orthorhombic Sm3Pd4As4 (Immm) / DFT-r2SCAN / theoretical density 9.18 g cm⁻³ / E_hull (compound itself excluded from the hull) 22 meV atom⁻¹ / density of states at the Fermi level 0.28 per eV per atom
tetragonal LuNi2B2C (I4/mmm) / DFT-r2SCAN / magnetic moment per atom 0.0 μ_B/atom
MnSiN2 (Pca21) / DFT-r2SCAN (remark: without scattering by spins) / κ_lat along the a axis at room temperature from the phonon Boltzmann equation in r2SCAN 42.65 W/mK / lattice contribution to the thermal conductivity along b at room temperature (Boltzmann transport, r2SCAN meta-GGA) 38.01 W/mK / κph ∥ c (300 K, BTE, r2SCAN) 37.63 W/mK / isotopically pure average lattice thermal conductivity at room temperature (r2SCAN, BTE) 39.58 W/mK / highest principal lattice thermal conductivity (LTC) at room temperature from an r2SCAN phonon BTE calculation 42.65 W/mK
AgCuCo2O4 (R-3m) / r²SCAN+U / heat of formation -1.0 eV atom⁻¹
Cu3SiH (Pm-3m), spin-orbit: if heavy / r²SCAN with the coupling to phonons / Sommerfeld coefficient γ (r2SCAN, SOC-corrected where applicable) 3.98 mJ/(mol K²)
tetragonal Mo2Ge3 (P-4c2) / DFT-r2SCAN (remark: the magnetic order is undecided) / magnetic moment per atom 0.0 μ_B/atom
La2W3O12 (C2/c) / DFT-r2SCAN / magnetic moment per atom 0.0 μ_B/atom
orthorhombic ordered Hf0.5Ti0.5O2 (P21212) / r²SCAN+rVV10 / magnetic moment per atom 0.0 μ_B/atom
MgAl2GeN4 (Pmn21) / r²SCAN+rVV10 / theoretical density 3.91 g cm⁻³ / E_hull (compound itself excluded from the hull) 5 meV atom⁻¹ / cohesive energy (E_coh) 5.30 eV atom⁻¹
RhCuSi (Pnma) / DFT-PBEsol / magnetic moment per atom 0.0 μ_B/atom
rhombohedral ZnBe2Se3 (R3m) / DD-RSH-CAM with spin-orbit coupling / calculated band-gap energy 3.6 eV
rhombohedral Th2SBr2 (R-3m) / r²SCAN+rVV10 / theoretical density 7.66 g cm⁻³ / E_hull (compound itself excluded from the hull) -7 meV atom⁻¹ / cohesive energy (E_coh) 5.58 eV atom⁻¹ / density of states at the Fermi level 0.38 per eV per atom
tetragonal Co4Ni4Pt (I4/mmm) / DFT-r2SCAN / calculated band-gap energy 0.0 eV
tetragonal AlReO4 (I-4m2) / DFT-r2SCAN / calculated band-gap energy 0.0 eV
monoclinic K3Ag2 (C2/c) / DFT-r2SCAN / heat of formation 0.1 eV atom⁻¹
cubic IrSi2 (Fm-3m), (1 1 1)-oriented surface / DFT-r2SCAN / E_surf 1.1 J m⁻²
MnSc2S4 (Fd-3m) / r²SCAN, Reuss's bound at 300 K / r2SCAN Reuss-averaged bulk modulus at room temperature 74.4 GPa
Cs2Sc(HPO3)2Cl (P-3m1) / DFT-r2SCAN / volume 18 A^3/atom
orthorhombic Ta2B (Fddd) / DFT-r2SCAN / calculated band-gap energy 0.0 eV; vs measured: Ta2B (C16 (Al2Cu type), I4/mcm): band gap 0 eV (a metal, no gap)
rhombohedral Rh3Ir5Sb8Se6S2 (R3), gap: G0W0, wavelength: 365, period: 100, width: 30, height: 150 / Meep, on r²SCAN with the gap of G₀W₀@r²SCAN / wire grid polarizer contrast ratio at 365 nm 57.9 dB / optical transmission through the wire-grid polarizer (WGP) at 365 nm 59 %
cubic Fe4Co3Ni (Im-3m) / DFT-r2SCAN / maximum atomic magnetic moment μ_max 3.09 Bohr magnetons / magnetisation μ0M 2.34 T / spin polarization ratio at the Fermi energy (absolute value) 67 % / E(lowest non-FM order) − E(FM) 176 meV per magnetic atom
tetragonal Dy2MgSn2 (P4/mbm) / DFT-r2SCAN / volume 26 A^3/atom
LaY2GaTe6 (Cmc21) / a learned potential, on a structure that the potential relaxed and DFT didn't / mean atomic volume of the structure optimised with a machine-learned potential and not with DFT 32.58 A^3/atom / formation energy from a machine-learning potential on its own relaxed structure without DFT relaxation -1.351 eV atom⁻¹ / MLIP energy above competing phases (MLIP-relaxed structure, no DFT relaxation) 58 meV atom⁻¹
cubic CoIr2S4 (Fd-3m) / r²SCAN+rVV10 / volume 17 A^3/atom
orthorhombic SrO2 (Cmce) / rev-vdW-DF2 / volume 15 A^3/atom; vs measured: SrO2 (I4/mmm): volume 13.76 Å³/atom (diffraction)
triclinic Ca4LaBiTa2O12 (P1), (1 -1 1)-oriented surface / DFT-r2SCAN / E_surf 1.2 J m⁻²
monoclinic SbClF6 (C2/m) / BSE on r²SCAN / chlorine K-edge XANES linear dichroic signal 2.22 Mb / BSE core-exciton binding energy of the first Cl K-edge peak 6.5 eV
cubic CoGe2 (Fm-3m), spin-orbit: if heavy / linear response in r²SCAN / electron-phonon coupling strength 0.56
orthorhombic Tm2W3O12 (Pba2) / PBEsol, on the structure from r²SCANh, of the electrons alone, at long wavelengths / n_PBEsol 1.823 / PBEsol birefringence 0.048
tetragonal Ba4PtP2 (I-42d), (1 1 2)-oriented surface / r²SCAN+rVV10 / E_surf 0.7 J m⁻²
orthorhombic V2Ir2Ge9 (Imm2) / DFT-r2SCAN / calculated direct band gap 0.47 eV
Cd4Te3S (Pmm2) / derived from AMSET without the carriers' screening of phonons (r²SCAN's bands fitted to HSE06's, with spin-orbit coupling), and from the phonons' Boltzmann equation (r²SCAN+rVV10) / ZT_max (p-type, T = 600 K, κph scaled from 300 K) 0.25